crystal; space group; system; theory; remark; result; experiment
rhombohedral ordered Sn0.4Si0.6C; R3m, no. 160; -; PBEsol; -; electronic DOS in a window of about ±0.2 eV centered on the Fermi energy 0.111 states/eV per atom; -
B2 NiMn; Pm-3m; at 16 GPa; PBE; -; "Fermi-level density of states 0.800 states/eV per atom; Fermi velocity averaged over the Fermi surface 3.452 10⁵ m/s; degree of spin polarisation around E_F -70.17 %; highest spin moment of any atom 3.310 μ_B"; -
hexagonal ordered Ge1.5Si1.5N4; P-6, no. 174; ε_biax = +1.2% in the (0001) plane; PET-OMAD-S (machine-learned potential); -; average volume per atom 12 Å³ per atom; -
brucite-type H2CoO2; -; ε_biax = +1.6% in the (0001) plane; r2SCAN; -; "degree of spin polarisation around E_F -100 %; highest spin moment of any atom 2.654 μ_B"; -
cubic Cs2LiLaI6; Fm-3m, no. 225; -; PBEsol; doubtful; directional harmonic mean hole mass ⟨1/m_h*⟩⁻¹ 0.935 m_0; -
L11 CuNi; -; -; PBEsol; -; average volume per atom 11 Å³ per atom; -
CuAu-ordered GaAs0.5Sb0.5; P-4m2, no. 115; -; PBE; -; lowest optical phonon frequency at Γ (imaginary shown as negative) 60.97 cm-1; -
L21 Co2FeGe; -; -; PBE; -; total magnetic moment per atom 1.4 μ_B/atom; saturation moment per atom = 1.425 μB (full-Heusler)
sphalerite-type CdSe; -; -; GW (G0W0 from PBE); -; calculated energy band gap 1.1 eV; band gap = 1.7 eV (sphalerite, 300 K, direct)
wurtzite LiCl; -; strained +4.5% in shear between [0001] and [11-20]; PBE+D3; -; calculated E_g^dir 6.053 eV; unstrained LiCl (Fm-3m): band gap = 9.4 eV
WTe2; -; 2D form, +2% equibiaxial in-plane strain; MACE-MPA-0 (machine-learned potential); without LO-TO splitting; ω_max(Γ) 229 cm-1; -
Sb2Te3; -; 2D form; HSE06@PBE; doubtful; calculated E_g^dir 1.294 eV; -
trigonal ordered Ga0.75Al0.25P0.875As0.125; P3m1, no. 156; -; r2SCAN+rVV10; doubtful: it includes the strain energy of another functional's geometry; ΔH_f -0.5 eV/atom; -
cubic PbNbO3; Pm-3m, no. 221; -; PBEsol; -; average volume per atom 13 Å³ per atom; -
trigonal Cd3SSeTe; P3m1, no. 156; -; PET-OMat-S (machine-learned potential); without LO-TO splitting; ω_max(Γ) 267 cm-1; -
tetragonal ordered Hf0.75Zr0.25S2; P-4m2, no. 115; -; PBE; -; average volume per atom 21 Å³ per atom; -
hexagonal ZnS; P63mc, no. 186; -; PBEsol; -; average volume per atom 19 Å³ per atom; ZnS (16-layer polytype, P63mc): volume = 19.78 Å³/atom (diffraction)
orthorhombic Bi2FeAlO6; Amm2, no. 38; -; r2SCAN; not the ground state; highest spin moment of any atom 4.001 μ_B; -
orthorhombic PtNi6CuAl8; Pmmm, no. 47; uniaxial strain ∥ [001]: -1.5%, transverse dimensions constant; PBE; -; electronic DOS in a window of about ±0.4 eV centered on the Fermi energy 0.346 states/eV per atom; -
trigonal Au2SrSnO4; P-3m1, no. 164; -; MACE-MPA-0 (machine-learned potential); -; lowest optical phonon frequency at Γ (imaginary shown as negative) 33.75 cm-1; -
akimotoite (MgSiO3); R-3; -; PBE; -; "ρ_calc 3.655 g cm⁻³; mean nearest-neighbour distance 1.836 Å; lattice parameter a 4.796 Å; lattice parameter c 13.73 Å; Si-site bond length averaged over the 3 nearest neighbours 1.792 Å"; density = 3.81 g/cm³ (ilmenite type, from unit cell), a = 4.728, c = 13.558 Å (single crystal, single-crystal X-ray diffraction)
cubic YIr2; Fd-3m, no. 227; lattice parameters set to YAl2 values; r2SCAN; -; electronic DOS in a window of about ±0.2 eV centered on the Fermi energy 0.664 states/eV per atom; -
Y4As2O3; P-6m2; -; PBEsol; -; ΔH_f -2.4 eV/atom; -
hexagonal Ga3NO3; P63/m, no. 176; ε_biax = +1% in the (0001) plane; PBEsol; -; "strain energy 2.058 meV/atom; average in-plane stress (σ_xx + σ_yy)/2 (tensile > 0) 2.717 GPa"; -
monoclinic HfPtS4; P2/m, no. 10; ε_biax = -0.75% in the (100) plane; PET-MAD-S 1.6+D3(BJ) (machine-learned potential); -; average volume per atom 20 Å³ per atom; -
Mg3Hg3As2P; P-6; -; PET-OMat-S (machine-learned potential); -; average volume per atom 22 Å³ per atom; -
rhombohedral ordered AlP0.4As0.6; R3m, no. 160; -; GFN1-xTB (tight binding); -; "Hill-averaged shear modulus G_H 31.98 GPa; Hill Young's modulus E_H 82.99 GPa; elastic constant C11 119.1 GPa; elastic constant C12 47.52 GPa; elastic constant C13 38.58 GPa; elastic constant C33 126.7 GPa"; -
AgCuIn2Se2S2; P-4; -1.6% biaxial strain in the (100) plane; PBE; -; "strain energy 2.333 meV/atom; average in-plane stress (σ_xx + σ_yy)/2 (tensile > 0) -0.856 GPa"; -
tetragonal In3O4Cl; P4/mmm, no. 123; -; PBE; -; average volume per atom 16 Å³ per atom; -
orthorhombic Sr2CuO3; Immm, no. 71; lattice parameters set to Sr2PdO3 values; PBE; -; electronic DOS in a window of about ±0.2 eV centered on the Fermi energy 0.128 states/eV per atom; -
GeHf3O8; P312; -; r2SCAN; -; average volume per atom 27 Å³ per atom; -
hexagonal WCrSb2Cl2; P-6m2, no. 187; -; rev-vdW-DF2; -; total magnetic moment per atom 0.7 μ_B/atom; -